[HISS+SOC] tetragonal Pb₄S₂SeTe (P4mm, no. 99), under uniaxial strain of +4.5% in the [100] direction: computed band gap = 0.00 eV
[vdW-DF2] cubic NaSrZnBi (F-43m, no. 216): shear modulus (Hill average) = 12.17 GPa, Young's modulus (Hill average) = 30.94 GPa, elastic constant C11 = 45.19 GPa, elastic constant C12 = 11.24 GPa, elastic constant C44 = 9.71 GPa
[r2SCAN] tetragonal SrHfNiAs₂ (I-4m2, no. 119): lattice constant a = 4.016 Å, lattice constant c = 13.44 Å, density = 7.275 g/cm³, mean distance to the nearest neighbour = 2.723 Å
[r2SCAN] orthorhombic RuB₂ (Pmmn, no. 59), (100) biaxial strain, ε = +1%: volume = 9.1 Å³/atom [measured: unstrained RuB2 (Pmmn): volume = 8.97 Å³/atom (diffraction)]
[HISS] tetragonal Sr₂AuAg (P4/mmm, no. 123): bulk modulus = 30 GPa
[HSE06+D3(BJ)] hexagonal TiSe₂ (P6₃mc, no. 186), +1.6% biaxial (0001) strain at constant perpendicular cell length: computed band gap = 0.00 eV [measured: unstrained TiSe2 (P-3m1): band gap = 0.07 eV]
[r2SCAN+D3(BJ)] cubic BNbO₄ (F-43m, no. 216), (001) biaxial strain, ε = +1% (remark: without LO-TO splitting): highest zone-center phonon = 1130 cm-1
[r2SCAN+rVV10] hexagonal Zr₂N₂Te (P6₃/mmc, no. 194), (0001) biaxial strain, ε = -2%: volume = 16.2 Å³/atom